| crystal | symmetry | case | lab value | functional | magnetization M [μ_B/atom] |
|---|---|---|---|---|---|
| VS | Cmcm | on the lattice of VSe | - | AM05 | 0.00 |
| Gd2C | R-3m | - | saturation moment per atom 5.2 μB (anti-CdCl2-type layered rhombohedral, single crystal, 2 K, vibrating sample magnetometry) | DFT (r2SCAN) | 5.16 |
| rhombohedral KErO2 | R-3m | - | - | DFT (PBEsol) | 0.75 |
| trigonal Fe3Co4Mn3 | P3m1 | lattice parameters set to Fe3Co4Pd3 values | - | optB86b-vdW | 2.41 |
| orthorhombic TbPtC2 | Amm2 | ε_[100] = -2%, uniaxial | - | mBEEF | 1.44 |
| tetragonal Tl2MnSnTe4 | I-42m | +2% equibiaxial strain in (001), other strain components zero | - | BLYP | 0.00 |
| orthorhombic TaWCo6 | Pmm2 | -1% biaxial strain parallel to (001) | - | DFT (r2SCAN) | 0.44 |
| tetragonal Sr2CoSbO6 | I4/m | lattice parameters set to Sr2CoBiO6 values | - | DFT (PBEsol) | 0.39 |